Computed values

[r²SCAN+D3(BJ)] C4H5N3O5 (P-1, #2), -2.4% equibiaxial strain in (001): d_max from N to its first coordination shell = 1.353 Å
[PBEsol] AlFeCo7Ta3 (P3m1, #156): volume per atom = 12 A^3/atom
[TM] In2Ag2MgSr (P-3m1, #164): E_form = -0.2 eV atom⁻¹
[MACE-MPA-0 (machine-learned potential)] AuPtBa4 (C2/m, #12): G_VRH = 6.33 GPa, modulus of elasticity (Hill average) = 15.69 GPa, polycrystalline Poisson's ratio ν (Hill average) = 0.240, polycrystalline longitudinal sound velocity = 1.871 km s⁻¹, isotropic aggregate VS = 1.095 km s⁻¹, elastic-constant Debye temperature TD = 98.54 K
[PBEsol] SnSi5CGe5 (P3m1, #156): volume per atom = 20 A^3/atom
[PET-OMAD-S (machine-learned potential)] PdPt2IrSi4 (Pm, #6): volume per atom = 15 A^3/atom
[r²SCAN+rVV10] Ta4SiC5 (R3m, #160): density ρ = 10.58 g/cm³, nearest-neighbor distance averaged over all atoms = 1.986 Å, length of lattice vector a = 3.133 Å, lattice constant c = 44.98 Å, Ta-site bond distance averaged over the first neighbor shell = 2.134 Å
[r2SCAN] SnAg2SbBi2 (Cm, #8): electronic DOS in a window of about ±0.2 eV centered on the Fermi energy = 0.377 states/eV per atom
[r²SCAN-L] RuCrTi2N4 (P-6m2, #187): volume per atom = 9 A^3/atom
[PBEsol] vacancy-ordered double perovskite cesium hexabromoplatinate (Fm-3m, #225): density ρ = 5.220 g/cm³, nearest-neighbor distance averaged over all atoms = 2.761 Å, length of lattice vector a = 10.62 Å, avg. NN distance at the Pt site (6 neighbors) = 2.476 Å [experiment: a = 10.67 Å (powder)]
[LDA] HfMn2Al5 (I4/mmm) (remark: doubtful: it includes the strain energy of another functional's geometry): E_form = -0.3 eV atom⁻¹
[MACE-MPA-0 (machine-learned potential)] CdNaI3 (R-3, #148): E_form = -1.0 eV atom⁻¹